CsCuBi2S4 (P21/m), Se(S) center (next to 4 Bi), 1 in 16 | DD-RSH-CAM+SOC (remark: doubtful: the cells may differ in a second way, such as a distortion that only some of them made, so their differences needn't come from the stated change) | theoretical widest gap near the Fermi level: 0.760 eV | theoretical gap between filled and empty levels: 0.760 eV
Zn2Si3O8 (C2/m), Ga(Zn) center, 1 in 6 | GW (G0W0 from r²SCAN) | theoretical widest gap near the Fermi level: 3.313 eV | theoretical gap between filled and empty levels: 1.653 eV
Cd3HgSe2Te2 (Pm), neutral V(Te) center (next to 3 Cd and 1 Hg), 32-atom cell | HSE06 hybrid DFT | theoretical widest gap near the Fermi level: 1.433 eV | theoretical gap between filled and empty levels: 1.433 eV
KBa4Bi3O (I4/mcm), neutral V(O) center, 36-atom cell | GGA-PBEsol (remark: doubtful: it relaxed to a cell whose proportions differ from the given one's by over 8%) | theoretical widest gap near the Fermi level: 0.438 eV | theoretical gap between filled and empty levels: 0.000 eV
CuAlSnSe4 (Imma), neutral V(Se) center (next to 2 Al, 1 Cu and 1 Sn), 28-atom cell | TASK | theoretical widest gap near the Fermi level: 0.438 eV | theoretical gap between filled and empty levels: 0.000 eV; vs experiment: undoped CuAlSnSe4 (tetragonal): band gap = 1.9 eV
WMo2Te6 (P-6m2), neutral V(Te) center (site 2 of 3), 36-atom cell | HSE06 hybrid DFT | theoretical widest gap near the Fermi level: 0.524 eV | theoretical gap between filled and empty levels: 0.524 eV
GaAlSeS (P-3m1), neutral V(S) center, 32-atom cell | rVV10 (remark: doubtful: the cell, or its vacuum, may be too small for this result) | theoretical widest gap near the Fermi level: 0.625 eV | theoretical gap between filled and empty levels: 0.625 eV
2H-silver aluminate, Au(Ag) center, 1 in 8 | evGW0@PBEsol | theoretical widest gap near the Fermi level: 2.362 eV | theoretical gap between filled and empty levels: 2.362 eV; vs experiment: AgAlO2 (Pna21): optical gap = 2.8 eV (give or take 0.1, at an unstated temperature, by diffuse reflectance, on a powder)
In5Al3P3As5 (Pm), Te(As) center (site 5 of 5), 1 in 10 | r²SCAN+SOC | theoretical widest gap near the Fermi level: 1.090 eV | theoretical gap between filled and empty levels: 0.000 eV
open-framework silicon (Si24) (Cmcm), Nb(Si) center (site 2 of 3), 1 in 36 | HISS | theoretical widest gap near the Fermi level: 1.041 eV | theoretical gap between filled and empty levels: 1.041 eV | net spin moment of the cell: 1 μB | largest spin moment on one atom: 0.714 μB; vs experiment: undoped Si (open-framework Si24, Cmcm): band gap = 1.3 eV (quasidirect)
wurtzite aluminum nitride, Li(Al) center, 1 in 36 | HISS | theoretical widest gap near the Fermi level: 4.070 eV | theoretical gap between filled and empty levels: 0.000 eV | net spin moment of the cell: 2 μB | largest spin moment on one atom: 0.627 μB; vs experiment: undoped AlN (wurtzite, P63mc): band gap = 6.28 eV (300 K)
Fr2SiCl6 (Fm-3m) | HISS | theoretical widest gap near the Fermi level: 5.474 eV | theoretical gap between filled and empty levels: 5.474 eV
CaSb2S4 (P1) | GW (G0W0 from PBEsol) | theoretical widest gap near the Fermi level: 1.704 eV | theoretical gap between filled and empty levels: 1.704 eV
CsAgZrF6 (P312), neutral Cs vacancy, 54-atom cell | DFT-LDA | theoretical widest gap near the Fermi level: 3.615 eV | theoretical gap between filled and empty levels: 0.000 eV
wolframite indium tantalate, Ge(Ta) center, 1 in 4 | RS-DDH | theoretical widest gap near the Fermi level: 3.685 eV | theoretical gap between filled and empty levels: 1.189 eV | net spin moment of the cell: 1 μB | largest spin moment on one atom: 0.398 μB
wurtzite magnesium telluride, Be(Mg) center, 12.5% Be | DD-RSH-CAM | theoretical widest gap near the Fermi level: 3.529 eV | theoretical gap between filled and empty levels: 3.529 eV; vs experiment: undoped MgTe (β, wurtzite, P63mc): band gap = 3.49 eV (direct)